DFT results

At the r²SCAN level, Mo2NiCo in P3m1 shows a V/N of 13.4 Å³ per atom. According to vdW-DF-cx, ScBN₂ in #12 has a density of states N(E) averaged over approximately EF ± 0.2 eV of 0.116 states/eV per atom. According to PBE, BaSrTi2O6 in P4/mmm has a calculated band-gap energy of 1.87 eV. Experimentally, Ba0.5Sr0.5TiO3 (alloy, Pm-3m) has an optical gap of 3.05 eV (film, spin-coated at 5500 rpm on Si(100), annealed 850 C, reflectance Tauc plot). According to LDA, CaZrO2I2 in P4mm (at 2 GPa) has a calculated band-gap energy of 0.92 eV. At the PBE level, FePd in #221 (remark: not the ground state) shows a density of states N(E) averaged over approximately EF ± 0.2 eV of 1.460 states/eV per atom, a mean magnitude of the group velocity on the Fermi surface of 2.790 10⁵ m/s, a spin polarisation near the Fermi level of -82.10 %, a largest atomic spin magnetic moment of 3.049 Bohr magnetons and a relative energy E_rel vs. the CuPt-type polymorph of 48.71 meV atom⁻¹. As measured, FePd (P4/mmm) has an ordered moment of 2.9 μB (for Fe, neutron diffraction). According to PBE, YAuS₃ in #15 has a V/N of 23.6 Å³ per atom. According to r²SCAN, β-Ga2O3 in C2/m (+1.2% biaxial strain in the (001) plane) has a calculated minimum direct band gap of 2.793 eV. As measured, unstrained Ga2O3 (β, monoclinic, C2/m) has a smallest direct gap of 4.76 eV. At the PBEsol level, ScCu2GaO4 in P-3m1 (+3% biaxial strain in the (0001) plane, other dimensions held) shows a calculated band-gap energy of 0.76 eV. At the PET-MAD-S 1.6 (machine-learned potential) level, cubic BaSnO₃ in #221 (biaxially strained by +3% in the (111) plane) shows a strain energy per atom of 23.95 meV atom⁻¹ and an average in-plane normal stress (+ tensile, − compressive) of 8.694 GPa. At the PET-OMat-S (machine-learned potential) level, BaSrMgReO₆ in #216 (ε_[001] = +1.5%, uniaxial) shows a V/N of 13.3 Å³ per atom. According to GW (G₀W₀@PBE), SnC in #187 has a calculated band-gap energy of 0.72 eV. According to CHGNet 0.3.0 (machine-learned potential), fluorite-type CoSi₂ in #225 (at 2 GPa) has a V/N of 12.8 Å³ per atom. As measured, CoSi2 (Fm-3m) at ambient pressure has a volume of 12.87 Å³/atom (diffraction). According to PBEsol, W3NbGeSi7 in Imm2 has a V/N of 13.8 Å³ per atom. At the HSE06@PBE level, ordered In₀.₇₅Ga₀.₂₅P₀.₅As₀.₅ in #38 (at 2 GPa) shows a calculated minimum direct band gap of 0.966 eV. According to PBEsol, hexagonal La₂O₃ in #164 (+1.5% (101̄0) biaxial strain, out-of-plane dimension fixed) has a static dielectric constant of 30.7. In experiments on unstrained La2O3 (hexagonal, P-3m1), the static permittivity is 30. According to PBEsol, orthorhombic GdScO₃ (remark: doubtful) has a directional harmonic mean hole mass ⟨1/mh*⟩⁻¹ of 1.038 m_0. At the PBE+D3(BJ) level, ordered In₀.₅Ga₀.₅S₀.₅Se₀.₅ in #156 (biaxially strained by +1.5% in the (0001) plane) shows a strain energy per atom of 3.106 meV atom⁻¹ and an average in-plane normal stress (+ tensile, − compressive) of 1.361 GPa. At the MACE-MPA-0 (machine-learned potential) level, CsRbSnI6 in F-43m shows a V/N of 47.2 Å³ per atom. According to PBE+U, Sr2TiMnO6 in P4/mmm (remark: not the ground state) has a largest atomic spin magnetic moment of 3.018 Bohr magnetons. At the MACE-MPA-0 (machine-learned potential) level, MgZn₅S₃Se₃ in #6 (remark: without LO-TO splitting) shows a top zone-centre optical mode of 336 cm^-1. According to WC, ordered Hf₀.₅Ti₀.₅WMo in #44 (+2% (001) biaxial strain, out-of-plane dimension fixed) has a density of states N(E) averaged over approximately EF ± 0.2 eV of 0.509 states/eV per atom, a strain energy per atom of 20.14 meV atom⁻¹ and an average in-plane normal stress (+ tensile, − compressive) of 8.901 GPa. At the rev-vdW-DF2 level, ordered In₀.₅Al₀.₅N in #166 shows a frequency of the lowest Γ-point optical mode (negative values denote imaginary frequencies) of 175.3 cm^-1. At the PBEsol level, ordered Sn₀.₃₇₅Ge₀.₆₂₅ in #156 shows an a-axis lattice constant of 4.226 Å, a lattice parameter c of 14.03 Å, a calculated density of 5.506 g/cc, a mean distance to the closest neighbouring atom of 2.572 Å, a minimum distance from Ge to its nearest neighbors of 2.499 Å and a first-shell Ge bond distance (max.) of 2.644 Å. According to PBE+U, NaMgCrF₆ in #150 has a largest atomic spin magnetic moment of 2.920 Bohr magnetons. At the LDA level, h-BN (ε_[112̄0] = +0.8%, uniaxial) (remark: without LO-TO splitting) shows a top zone-centre optical mode of 1412 cm^-1. Experiment gives unstrained BN (hexagonal, AA' stacking, P63/mmc) a highest zone-centre phonon of 1366 cm⁻¹ (Raman spectroscopy). At the r²SCAN level, Al₄P₃N in #215 shows a calculated minimum direct band gap of 0.972 eV. At the PET-OMat-S (machine-learned potential) level, ordered YSc₀.₅In₀.₅N₂ in #160 shows a K0 of 162 GPa. At the HSE06 level, PbTiO₂S in #123 shows a calculated band-gap energy of 0.88 eV. At the PBEsol level, ordered In₀.₅Ga₀.₅Te in #166 shows an a-axis lattice constant of 4.227 Å, a lattice parameter c of 20.79 Å, a calculated density of 6.811 g/cc and a mean distance to the closest neighbouring atom of 2.969 Å. At the PBEsol level, wurtzite BeTe (biaxially strained by -2.25% in the (0001) plane) shows a frequency of the lowest Γ-point optical mode (negative values denote imaginary frequencies) of 65.38 cm^-1 and a ⟨ε∞⟩ of 7.601. Measurements on unstrained BeTe (zinc blende, F-43m) find an electronic permittivity of 7 (298 K, infrared reflection). At the PBEsol level, TaWCo6 in P4/mmm shows a V/N of 11.4 Å³ per atom. At the r²SCAN level, ordered PtSb₀.₅As₀.₅ in #187 (biaxially strained by +2% in the (0001) plane) shows a mean magnitude of the group velocity on the Fermi surface of 7.639 10⁵ m/s.